First-principles data

We ran HSE06 on Pd₂Si₃ (P6₃/mmc, hexagonal) (with the lattice vectors of Pd₂Ge₃) and found that its computed electronic band gap is 0.00 eV.
When strontium orthostannate (Fddd, orthorhombic) is calculated with HSE06, the computed electronic band gap is 4.09 eV. Experimentally, Sr2SnO4 (Cmce) has an optical gap of 4.6 eV (roughly, at an unstated temperature, by optical absorption).
We ran HSE06 on CSi₃ (P4̄m2, tetragonal) and found that its computed electronic band gap is 0.63 eV.
When titanium dioxide(B) (C2/m, monoclinic) (+6.75% [001]/[010] shear strain) is calculated with HSE06, the computed electronic band gap is 4.40 eV. Measurements on TiO2 (TiO2 (B), C2/m) find a band gap of 3.0 eV (n-type).
When silver copper sulfide (Cmcm, orthorhombic) ((001) biaxial strain, ε = -2%) is calculated with r2SCAN, the computed electronic band gap is 0.35 eV. As measured, unstrained AgCuS (room-temperature orthorhombic (beta), Cmc21) has a band gap of 0.9 eV (optical diffuse reflectance).
When TlAu2PO4 (I-42m) (on the lattice of KAu2PO4) is calculated with BLYP, the computed electronic band gap is 0.62 eV.
When Na₂NiPbO₄ (P2/m, monoclinic) is calculated with PBEsol+DMFT, the computed electronic band gap is 1.84 eV.
When C₃Cl₃BrN₂S₃ (P2₁/m, monoclinic) is calculated with HSE06+D3(BJ), the computed electronic band gap is 2.69 eV.
We ran HSEsol on Ruddlesden-Popper Ba₂ZrO₄ (I4/mmm, tetragonal) (uniaxial strain ε = +1% along [001]) and found that its computed electronic band gap is 4.59 eV.
We ran LDA on NbRu₅Al₄ (P4/mmm, tetragonal) (at p = 6 GPa) and found that its computed electronic band gap is 0.00 eV.
When SbGa3Se6 (P21/m) (on the lattice of SbAs3Se6) is calculated with evGW@r2SCAN, the computed electronic band gap is 1.64 eV.
We ran HSE06 on CsKOsO₄ (I4̄, tetragonal) (with the lattice vectors of CsRbOsO₄) and found that its computed electronic band gap is 2.44 eV.
When LuSeO3F (P-1) (-1.5% biaxial strain in the (001) plane) is calculated with PBE0, the computed electronic band gap is 6.52 eV.
We ran HSE12s on AsSe2 (P-3m1) and found that its computed electronic band gap is 0.00 eV.
When LaCuGa (P6₃/mmc, hexagonal) is calculated with r2SCAN (remark: doubtful: it relaxed to a cell whose proportions differ from the given one's by over 8%), the computed electronic band gap is 0.00 eV.
We ran evGW@r2SCAN on ZnHgSSe (P3m1, trigonal) and found that its computed electronic band gap is 1.35 eV.